Calculated properties

formula & symmetry & system & method & remark & result & experiment \\
\hline
CuGePS & R3m & under +1.5% shear between [0001] and [1$\bar{1}$00] & GGA-PBEsol & - & near-Fermi-level density of states (DOS, window half-width ≈ 0.2 eV) 0.085 states/eV per atom; strain energy per atom 0.511 meV per atom; shear stress component 0.591 GPa & - \\
NiGe & C2/m & +1.5% isotropic strain within the (001) plane & MACE-MPA-0 (machine-learned potential) & - & volume per atom 13.9 Å³/atom & unstrained NiGe (Pnma): volume 13.40 Å³/atom (diffraction) \\
CuGaTeS & Cc & +2% isotropic strain within the (001) plane & PET-MAD-S 1.6 (machine-learned potential) & - & volume per atom 23.0 Å³/atom & - \\
Cr$_2$Pt$_9$Cu & I4/mmm & I4/mmm configuration, 67% heteroatomic pairs & MACE-MPA-0 (machine-learned potential) & - & bulk modulus B$_0$ 237 GPa & - \\
AuInGeS$_4$ & I$\bar{4}$ & - & HSE & - & volume per atom 24.4 Å³/atom & - \\
Mg$_2$Ru$_2$O$_7$ & Fd$\bar{3}$m & - & GGA-PBEsol & - & volume per atom 10.9 Å³/atom & - \\
Ru$_3$Pd$_3$Al$_5$Sn & Cmm2 & -1% isotropic strain within the (001) plane & MACE-MPA-0 (machine-learned potential) & - & volume per atom 14.4 Å³/atom & - \\
Cd$_{4}$CeLa$_{3}$Pd$_{8}$ & R$\bar{3}$m, no. 166 & - & r²SCAN & - & near-Fermi-level density of states (DOS, window half-width ≈ 0.4 eV) 1.222 states/eV per atom & - \\
Te3Bi4 & R-3m & - & BEEF-vdW & doubtful: it includes the strain energy of another functional's geometry & enthalpy of formation -0.15 eV atom⁻¹ & - \\
Sc$_3$Ni$_2$Zn & P4/mmm & - & PET-OMat-S (machine-learned potential) & - & minimum optical phonon frequency ω$_{min}$ at the Γ point (imaginary modes negative) 88.85 cm^-1 & - \\
InAl$_2$Sb$_3$ & Imm2 & - & r²SCAN & - & bulk modulus B$_0$ 52 GPa & - \\
chalcopyrite AgInSe$_2$ & - & +2.4% axial strain in the [001] direction & B1WC & - & calculated electronic band gap 0.87 eV & unstrained AgInSe2 (I-42d): band gap 1.19 eV (optical transmission edge) \\
C4H12Ag2N4O8Pt & P21/c & at 1.5 GPa & rVV10 & - & calculated minimum direct energy gap 0.890 eV & - \\
MoIr$_2$Co & Amm2 & - & HSE & - & net spin moment 0.42 μB/atom & - \\
BTe3O3F15 & P63/m & - & rVV10 & - & average electron effective mass 1.15 mₑ & - \\
CO2 & P42/mnm & started as P42/mnm & r²SCAN & doubtful: it includes the strain energy of another functional's geometry & enthalpy of formation -1.39 eV atom⁻¹ & - \\
CdOsBr$_6$ & R$\bar{3}$ & - & PET-OMAD-S (machine-learned potential) & - & volume per atom 25.8 Å³/atom & - \\
FePd$_5$ & Cmmm & - & PET-OMat-S (machine-learned potential) & - & volume per atom 14.9 Å³/atom & - \\
ordered HgSe$_{0.6}$Te$_{0.4}$ & Imm2 & - & SevenNet-l3i5 (machine-learned potential) & - & bulk modulus B$_0$ 38 GPa & - \\
MgCdZn2S4 & I-4m2 & - & MACE-MPA-0 (machine-learned potential) & - & minimum optical phonon frequency ω$_{min}$ at the Γ point (imaginary modes negative) -82.86 cm^-1 & - \\
C6H4ClP3 & P-1 & - & HSE06+D3(BJ) & - & calculated electronic band gap 1.09 eV & - \\
TaWSSe$_3$ & P$\bar{3}$m1 & 2 GPa & rVV10 & - & volume per atom 20.6 Å³/atom & - \\
α-Li$_3$N & - & - & mTASK & - & median photon energy of the optical transitions 4.896 eV & - \\
C2MgN2Se2 & P21/c & - & r²SCAN+D3(BJ) & - & hole effective mass m$_h$* harmonically averaged over directions 1.372 mₑ & - \\